Within r2SCAN, a Sc2Al(11-20) slab (P6_3/mmc) is found to have a γ_surf of 1.3 J m⁻².
Sn3SbTe2 (Pnma) was studied in r²SCAN+rVV10, where its average volume per atom equals 30 A^3/atom.
Within r2SCAN, Sc3Fe8Al (R3m) (remark: the magnetic order is undecided) is found to have a largest atomic magnetic moment of 2.59 μ_B, a saturation magnetisation μ_0M_s of 0.00 T, an absolute DOS spin polarization at EF of 0.00 % and a ferromagnetic stabilization energy relative to the lowest competing magnetic order of -1 meV per magnetic atom.
KBa2IO6 (Fm-3m) was studied in r2SCAN, where its bulk modulus K equals 83 GPa.
CaMn3V4O12 (C2/m) was studied in r²SCAN+U, where its volumetric mass density equals 4.91 g/cm³, its ΔE vs. competing phases equals 25 meV/atom and its total density of states (TDOS) at EF equals 0.05 per eV per atom.
blue gold (AuIn2) (compare: elements) was studied in LDA, where its DFT-LDA atomic volume equals 22.53 A^3/atom and its E_f (LDA) equals -0.272 eV atom⁻¹. As measured, it has a volume of 22.91 Å³/atom (diffraction) and a formation enthalpy of -18 kcal/mol (298.15 K).
CrMnB2 (Amm2) was studied in r2SCAN, where its net magnetization equals 0.0 μB/atom.
Within r2SCAN, the (011) surface of SrPd4Si (Pnma) is found to have a γ_surf of 1.1 J m⁻².
Within r2SCAN, spinel HgCr2S4 is found to have an E_f of -0.9 eV atom⁻¹.
a LaMnRhSi2(116) slab (I-4m2) was studied in r2SCAN, where its γ_surf equals 1.5 J m⁻².
a CeCuIn(30-31) slab (P-62m) was studied in r2SCAN, where its γ_surf equals 1.1 J m⁻².
MnCo2Ga4 (R-3m) was studied in r2SCAN, where its net magnetization equals 0.0 μB/atom.
Cd2SnSiP4 (I-4) was studied in r2SCAN, where its net magnetization equals 0.0 μB/atom.
Ho6CoBi2 (P-62m) was studied in r2SCAN (remark: 4f moments left out), where its largest atomic magnetic moment equals 1.19 μ_B, its saturation magnetisation μ_0M_s equals 0.15 T, its absolute DOS spin polarization at EF equals 28 % and its ferromagnetic stabilization energy relative to the lowest competing magnetic order equals 69 meV per magnetic atom.
SrLaIn (Pnma) (no spin) was studied in r2SCAN, where its volumetric mass density equals 5.40 g/cm³, its cohesive energy (E_coh) equals 3.21 eV atom⁻¹ and its total density of states (TDOS) at EF equals 0.095 per eV per atom.
a NbS3-I(001) slab was studied in r²SCAN+rVV10, where its γ_surf equals 0.2 J m⁻².
GeI2Br2 (C2/c) was studied in r²SCAN+rVV10, where its calculated band gap equals 2.4 eV.
Within the RPA on the volume (on r²SCAN's orbitals), Ti2Mn4Al3 (P-3m1) is found to have a RPA equilibrium volume of 13.98 A^3/atom.
a monazite-type LaAsO4(011) slab was studied in r2SCAN, where its ionization potential (IP) equals 7.4 eV.
an AlSiP3(100) slab (Pnma) was studied in r2SCAN, where its γ_surf equals 0.9 J m⁻².
ScTi2N3 (P-3m1) was studied in r2SCAN, where its E_f equals -2.0 eV atom⁻¹.
CaY2BeO5 (Pna21) was studied in HSE06, where its calculated smallest direct gap equals 5.76 eV.
Co3Zn5 (Cmmm) was studied in r2SCAN, where its bulk modulus K equals 136 GPa.
Within r2SCAN, rock-salt LaS is found to have a volumetric mass density of 5.57 g/cm³, a ΔE vs. competing phases of -132 meV/atom, a cohesive energy (E_coh) of 5.87 eV atom⁻¹ and a total density of states (TDOS) at EF of 0.59 per eV per atom. In experiments on LaS (Fm-3m), the density is 5.75 g/cm³ (cubic) and the cohesive energy is 281 kcal/mol, or 6.093 eV per atom (298 K).